With PET-OMat-S (machine-learned potential), we obtain for Ru3Ir2Co [P-3m1, trigonal] (-0.75% uniaxial strain along [0001]) a volume per atom of 13.6 Å^3/atom.
With HSEsol, we obtain for Hg2Ta2O7 [Fd-3m, cubic] a theoretical min. direct gap of 2.600 eV.
Calculations on chalcostibite CuSbS2 [Pnma] (-0.8% biaxial strain in the (001) plane) with MACE-MPA-0+D3(BJ) (machine-learned potential) yield a volume per atom of 20.0 Å^3/atom. As measured, unstrained CuSbS2 (Pnma) has a volume of 20.69 Å³/atom (diffraction).
Calculations on SnSi5Ge6 [C2] (+2% biaxial strain in the (010) plane) with DFT (PBE) (remark: doubtful: the gap is so narrow that the bands may be inverted) yield a direction-averaged hole mass m_h (harmonic mean) of 0.060 m₀.